Simulation summary

Nb in Fm-3m | r²SCAN | density of states within about 0.2 eV of the Fermi energy: 1.386 states/eV per atom | mean Fermi velocity ⟨vF⟩: 5.121 10⁵ m/s
Ge2SbAlS5, two-dimensional crystal, +0.8% in-plane biaxial strain | PBE (remark: doubtful) | E_vac − E_VBM: 4.95 eV
SnZr3Ba4O12 in P4/mmm | MACE-MPA-0 (machine-learned potential) (remark: without LO-TO splitting) | top zone-centre optical mode: 706 1/cm
Sn3Au5Ni4 in P3m1 | PBEsol (remark: doubtful: the average over energy may be far from the value at the Fermi level itself, and can even change the other way) | density of states within about 0.4 eV of the Fermi energy: 0.531 states/eV per atom
HfSiC2 in P6_3mc | PBE | effective mass of electrons: 0.33 m0
Zr8CN7 in C2/m, uniaxially strained by +2.4% along [100] | optB88-vdW | density of states within about 0.4 eV of the Fermi energy: 0.309 states/eV per atom
SnGe3HfSiN8 in Pm, uniaxially strained by +0.75% along [100] | MACE-MPA-0 (machine-learned potential) | atomic volume: 13.7 Å3/atom
AlInP2 in P-4m2, +2% (001) biaxial strain | rVV10 | energy relative to the unstrained structure: 5.774 meV/atom | average in-plane stress (σxx + σyy)/2 (tensile > 0): 1.915 GPa
Ca2MgH4Sb2O10 in P-1, on the lattice of Ca2MgH4P2O10 | PBEsol | ⟨dNN⟩: 1.590 Å | Sb-site bond length averaged over the 4 nearest neighbours: 1.871 Å
metatelluric acid in P2_12_12_1, -2.25% (001) biaxial strain | MACE-MPA-0+D3(BJ) (machine-learned potential) | energy relative to the unstrained structure: 1.662 meV/atom | average in-plane stress (σxx + σyy)/2 (tensile > 0): -1.011 GPa
LiPSe2 in Cc, +0.8% (100) biaxial strain | PBE | atomic volume: 22.3 Å3/atom
NiCoSi2 in Pmc2_1, +1.5% (010) biaxial strain | GFN1-xTB (tight binding) | atomic volume: 13.1 Å3/atom
IrAgCo in Imm2 | PBEsol | formation energy from the elements: 0.37 eV/atom
α-cristobalite silica, uniaxially strained by +2% along [001] | SevenNet-l3i5 (machine-learned potential) | atomic volume: 15.8 Å3/atom [measured: unstrained SiO2 (P41212): volume = 14.40 Å³/atom (338 K, diffraction)]
γ′-tetranickel nitride | HSEsol | theoretical band gap Eg: 0.00 eV
Mn3Ge in P6_3/mmc | LDA (remark: doubtful: it includes the strain energy of another functional's geometry) | formation energy from the elements: -0.01 eV/atom
MnFePt2 in Pmmm | rSCAN (remark: not the ground state) | density of states within about 0.2 eV of the Fermi energy: 0.466 states/eV per atom | mean Fermi velocity ⟨vF⟩: 5.626 10⁵ m/s | spin polarisation of the electronic states near the Fermi level: -50.73 % | maximum spin magnetic moment on a single atom: 4.102 μB
Ge3C in P2/m | r²SCAN | atomic volume: 17.6 Å3/atom
La2MgO4 in I4/mmm, +1.6% biaxial strain parallel to (001), zero out-of-plane strain | r²SCAN (remark: doubtful) | orientationally averaged effective hole mass (harmonic average): 1.899 m0
delafossite InAgO2 in R-3m | PBEsol (remark: doubtful) | orientationally averaged electronic relative permittivity εr,∞: 5.669 | orientationally averaged refractive index in the long-wavelength limit: 2.381
CoFeO2 in P4/mmm, +1.5% biaxial strain parallel to (001), zero out-of-plane strain | PBEsol (remark: not the ground state) | ⟨dNN⟩: 2.094 Å | shortest center-to-vertex distance in the Fe coordination polyhedron: 2.094 Å | distance from iron to the furthest atom in its first coordination sphere: 2.146 Å
rhombohedral aluminum carbide | PBE | theoretical band gap Eg: 1.30 eV [measured: band gap = 2.3 eV (single crystal, optical absorption)]
MgZn3SSe3 in Pm, +2% biaxial strain in the (001) plane | r²SCAN | theoretical minimum direct band gap: 2.102 eV
AgAsSe2 in R-3m, pressurized to 1.5 GPa | r²SCAN (remark: doubtful: the gap is so narrow that the bands may be crossed or inverted) | theoretical band gap Eg: 0.06 eV [measured: AgAsSe2 (rocksalt (B1), Fm-3m) at ambient pressure: band gap = 0.9 eV]
VGaCs4As4 in I222 | PET-OMat-S (machine-learned potential) | lowest optical-branch frequency at the BZ center (negative for an imaginary mode): 32.18 1/cm
Ga4PAs3 in Pmm2, in the unit cell of Al4PAs3 | PBE (remark: without LO-TO splitting) | top zone-centre optical mode: 337 1/cm
ReSnTe4 in P-6m2 | rev-vdW-DF2 | atomic volume: 28.3 Å3/atom
NbTaP2 in Cc | HSEsol (remark: doubtful: the step to a band edge, which was taken from another method's bands, may not hold here) | theoretical band gap Eg: 0.00 eV
Y2Sc2InN5 in C2/m | PET-OMat-S (machine-learned potential) | atomic volume: 13.1 Å3/atom
CaCNP in R3m | HSE06@PBE | theoretical minimum direct band gap: 2.717 eV
SnGeSi2O8 in P2/m, +2.4% (001) biaxial strain | HSE06@PBE | theoretical band gap Eg: 3.66 eV
PtRuHfSi2 in I-4m2 | RPBE (remark: doubtful: it includes the strain energy of another functional's geometry) | formation energy from the elements: -0.72 eV/atom